* elpasolite Rb2NaErF6: DFT (r2SCAN) maximum local spin moment 2.874 μ_B
* V3Ru2Fe2, (0001) film, about 12 Å thick (on the ordered crystal's own axes), with Cu for the outermost Fe: DFT (r2SCAN) (remark: doubtful) maximum local spin moment 2.566 μ_B
* MnAlF5 [Cmcm, orthorhombic]: DFT (PBEsol) maximum local spin moment 4.274 μ_B [observed: MnAlF5 (phase not stated): ordered moment 4.05 μB (for Mn, 1.2 K)]
* CsVI3 [P6_3/mmc, hexagonal]: DFT (r2SCAN) (remark: not the ground state) maximum local spin moment 2.796 μ_B [observed: ordered moment 1.64 μB (for V, neutron diffraction)]
* MgCu2P2O8 [P1]: GAM maximum local spin moment 0.547 μ_B
* NdSBr [P2_1/c, monoclinic]: TM maximum local spin moment 2.829 μ_B
* CoS2O6F2 (cobalt(II) fluorosulfate) [P-3, trigonal]: LDA+U maximum local spin moment 2.655 μ_B
* MgCr2O4 (magnesium chromite) [I4_1/amd, tetragonal]: optB88-vdW maximum local spin moment 2.607 μ_B [observed: ordered moment 1.94 μB (for Cr, neutron diffraction)]
* CaCu3O4 [Cmmm, orthorhombic]: hybrid DFT (HSE06) (remark: doubtful) maximum local spin moment 0.649 μ_B
* Sr3VSi2O8 [P-3m1, trigonal], point defect Vac_Sr⁰ (23-fold site), 42-site supercell: DFT (PBEsol) (remark: doubtful: the cell's symmetry or starting geometry may have kept it from a lower structure) maximum local spin moment 1.812 μ_B
* Ti4MnSe8 [R-3m, rhombohedral], point defect Sn_Ti (site 2 of 2), 1-in-16 replacement: DFT (PBEsol) maximum local spin moment 4.035 μ_B
* orthorhombic erbium manganite, (001) surface, 5.2 Å thick film: DFT (PBEsol) maximum local spin moment 2.883 μ_B